Simulation summary

Within GFN1-xTB (tight binding), SbB5N6 (Amm2) (remark: without LO-TO splitting) is found to have a highest zone-center phonon frequency of 1544 cm⁻¹. Within PET-OMat-S (machine-learned potential), AgIn (P-6m2) (remark: without LO-TO splitting) is found to have a highest zone-center phonon frequency of 145 cm⁻¹. Within MACE-MPA-0 (machine-learned potential), RuTiV2O8 (Cm) (remark: without LO-TO splitting) is found to have a highest zone-center phonon frequency of 826 cm⁻¹. Within DFT-PBEsol, K2GeF6 (P-3m1) (on the lattice of K2IrF6) (remark: without LO-TO splitting) is found to have a highest zone-center phonon frequency of 577 cm⁻¹. Measurements on unstrained K2GeF6 (P-3m1) find a highest zone-centre phonon of 630 cm⁻¹ (powder, Raman). NaNO2 (Imm2) was studied in DFT-PBE (remark: without LO-TO splitting), where its highest zone-center phonon frequency equals 1316 cm⁻¹. When it is measured, the highest zone-centre phonon is 1320 cm⁻¹ (ferroelectric, 298 K, nu1 internal mode, A1; only TO frequencies listed). Within SevenNet-l3i5 (machine-learned potential), MnAlPb (P4/nmm) (remark: without LO-TO splitting) is found to have a highest zone-center phonon frequency of 286 cm⁻¹. Al4PSb2As (Pmm2) (at 4 gigapascals) was studied in PET-MAD-S 1.6 (machine-learned potential) (remark: without LO-TO splitting), where its highest zone-center phonon frequency equals 416 cm⁻¹. Within PET-OMat-S (machine-learned potential), CdZnO2 (R3m) (+3% uniaxial strain along [0001], other dimensions held) (remark: without LO-TO splitting) is found to have a highest zone-center phonon frequency of 489 cm⁻¹. Sc4YN5 (R-3m) was studied in PET-OMAD-S (machine-learned potential) (remark: without LO-TO splitting), where its highest zone-center phonon frequency equals 644 cm⁻¹. Within DFT-PBEsol, Sr2ZrTiO6 (Amm2) (remark: without LO-TO splitting) is found to have a highest zone-center phonon frequency of 768 cm⁻¹. VNi3Si8 (Cmmm) was studied in PET-OMat-S (machine-learned potential) (remark: without LO-TO splitting), where its highest zone-center phonon frequency equals 415 cm⁻¹. zinc-blende aluminum monophosphide ((110)-plane biaxial strain: -3%) was studied in PET-OMat-S (machine-learned potential) (remark: without LO-TO splitting), where its highest zone-center phonon frequency equals 453 cm⁻¹. Measurements on unstrained AlP (zincblende, F-43m) find a zone-centre TO phonon of 54.5 meV. half-Heusler TiCoAs (F-43m) (+4.5% shear strain between [001] and [110]) was studied in DFT-PBEsol (remark: without LO-TO splitting), where its highest zone-center phonon frequency equals 304 cm⁻¹. 2H-molybdenum(IV) telluride ((0001)-plane biaxial strain: -1%) was studied in DFT (LDA) (remark: without LO-TO splitting), where its highest zone-center phonon frequency equals 294 cm⁻¹. As measured, unstrained MoTe2 (P63/mmc) has a highest zone-centre phonon of 290 cm⁻¹ (micro-Raman). A 2D sheet of tungsten(IV) selenide (+1% in-plane biaxial strain) was studied in SevenNet-l3i5 (machine-learned potential) (remark: without LO-TO splitting), where its highest zone-center phonon frequency equals 290 cm⁻¹. Within PET-OMAD-S (machine-learned potential), titanium(IV) oxide (P42/mnm) (same cell size and shape as VO2) (remark: without LO-TO splitting) is found to have a highest zone-center phonon frequency of 884 cm⁻¹. When unstrained TiO2 (rutile, P42/mnm) is measured, the highest zone-centre phonon is 826 cm⁻¹ (B2g, highest Raman-active mode). Within DFT-PBEsol, NiFe2 (Fm-3m) (remark: without LO-TO splitting) is found to have a highest zone-center phonon frequency of 274 cm⁻¹. Within DFT-PBE, GaAl3S6 (R3) ((0001)-plane biaxial strain: +1.6%) (remark: without LO-TO splitting) is found to have a highest zone-center phonon frequency of 369 cm⁻¹. TiS2 (P-3m1) (+1.2% biaxial strain in the (0001) plane) was studied in DFT (LDA) (remark: without LO-TO splitting), where its highest zone-center phonon frequency equals 383 cm⁻¹. Within DFT (LDA), TaNbP2 (Imm2) ((010)-plane biaxial strain: -0.5%) (remark: without LO-TO splitting) is found to have a highest zone-center phonon frequency of 408 cm⁻¹. Within SCAN, SrAl2ZrO6 (P4/mmm) (remark: without LO-TO splitting) is found to have a highest zone-center phonon frequency of 835 cm⁻¹. Al5InN4As2 (Cm) was studied in PET-OMat-S (machine-learned potential) (remark: without LO-TO splitting), where its highest zone-center phonon frequency equals 676 cm⁻¹. Within PET-OMat-S (machine-learned potential), InTe (Fm-3m) (at 1 GPa) (remark: without LO-TO splitting) is found to have a highest zone-center phonon frequency of 73 cm⁻¹. hexagonal alpha-dialuminum trisulfide ((0001)-plane biaxial strain: -1%) was studied in DFT-PBE (remark: without LO-TO splitting), where its highest zone-center phonon frequency equals 487 cm⁻¹.